First-principles data

Crystal; Symmetry; Case; Theory; Remark; Result; lab value
Cu2GeS3; Cmc21; (010) surface, 9.6 Å film; HSE06; -; theoretical direct band gap 1.871 eV; bulk Cu2GeS3 (Cc): band gap = 1.59 eV (exciton photoluminescence)
Nb1 Rh8; I4/mmm; -; HSE12s; -; D(E) averaged from about 0.2 eV below to about 0.2 eV above EF 0.690 states/eV per atom; -
Br1 I11 Pb4 Sr2; Pm; -; HSE06; doubtful: it includes the strain energy of another functional's geometry; energy of mixing ΔE_mix (reference states: SrPb₂Br₆ and SrPb₂I₆, both in space group R-3m) -8.107 meV/atom; -
InNiSn; F-43m; neutral Sn-on-In antisite, 24-atom cell, from the pure elements; PET-OMat-S (machine-learned potential); -; E_form -0.04 eV; -
N4 Nb1 Ti1 Zr2; P4mm; neutral V_N center (next to 1 Ti and 5 Zr), calculated in a cell of 32 atoms; r2SCAN; -; "mean outward NN displacement Δr around the defect 0.025 Å; maximum change in position of a host atom 0.072 Å"; -
Fe2 Pt3 V1; P4/mmm; -; PET-OMat-S (machine-learned potential); without LO-TO splitting; highest-frequency Γ mode without LO–TO splitting 272 cm^-1; -
Ag3 Sc3 Se2 Te4; C2/m; -; PBEsol; -; ΔHf -0.88 eV per atom; -
Ge5 Mo1 Si5 W4; P1; Al_Ge center (next to 2 Ge, 3 Si and 5 W), on 1 of 10 sublattice sites; PBEsol; -; ΔE_sub -0.52 eV; -
Hf2Zr3N5; I4/mmm; neutral Hf vacancy, 50-atom cell, from the pure elements; PET-OMAD-S (machine-learned potential); -; E_form 2.48 eV; -
C3 Hf2 Nb1 (10-10); P-3m1; slab thickness = 11.1 Å; r2SCAN+SOC; -; work function Φ 3.81 eV; -
Co2 Cu1 Te4; I4₁/amd; Sb_Te center, on 1 of 16 sublattice sites; r2SCAN; -; ΔE_sub 0.50 eV; -
Rb2Cd2OSe2; C2/m; neutral Rb vacancy, 28-atom cell, from the pure elements; HSE06; doubtful: it includes the strain energy of another functional's geometry; E_form 3.68 eV; -